DFT results

[r²SCAN] SnSi2C3 [Cm], +1.5% biaxial strain in the (001) plane: calculated band-gap energy = 1.3 eV
[PBEsol] hexagonal TiVMo2N4 [#187], strained +0.75% in shear between [11-20] and [0001]: calculated band-gap energy = 0.0 eV
[GW (G0W0@PBE)] monoclinic ordered Sn0.5Ge0.5Se0.25Te0.75 [#6], under uniaxial strain of -0.75% in the [100] direction: calculated band-gap energy = 0.3 eV
[r²SCAN] orthorhombic Fe5Co2 [#69], biaxial ε_∥ = +2.4%, (001) plane: calculated band-gap energy = 0.0 eV
[r2SCANh] M'-dysprosium orthotantalate, -3% [010] uniaxial strain, lateral dimensions fixed (remark: not the ground state): calculated band-gap energy = 3.9 eV
[WC] trigonal BiLuO3 [#156]: calculated band-gap energy = 1.8 eV
[PBE0] alpha-caustic soda [#63], P21/m starting geometry: calculated band-gap energy = 5.3 eV
[HSE06] Cu6TaNbTe8 [P-42m]: calculated band-gap energy = 1.6 eV
[r²SCAN] rhombohedral CdAl4 [#166]: calculated band-gap energy = 0.0 eV
[PBEsol+D3(BJ)] zinc blende cuprous chloride, sphalerite-type input structure: calculated band-gap energy = 1.1 eV; vs experimental value: band gap = 3.42 eV (single crystal, direct)
[r2SCAN0] trigonal ordered Mg0.25Hg0.25Zn0.5O [#156], strained +4.5% in shear between [0001] and [1-100]: calculated band-gap energy = 1.9 eV
[PBE] tetragonal RuCuAl4 [#129]: calculated band-gap energy = 0.0 eV
[r2SCAN+rVV10] tetragonal K2NiCl4 [#123]: calculated band-gap energy = 0.9 eV
[GW (G0W0@PBEsol)] rutile germanium oxide [#136], under uniaxial strain of +0.8% in the [100] direction: calculated band-gap energy = 3.6 eV; vs experimental value: unstrained GeO2 (rutile, P42/mnm): band gap = 4.68 eV (10 K, optical absorption)
[PBEsol] orthorhombic Mn2Cd2N [#65]: calculated band-gap energy = 0.0 eV
[HSE06] Mn2STe [Pm], +1.5% uniaxial strain along [100]: calculated band-gap energy = 1.2 eV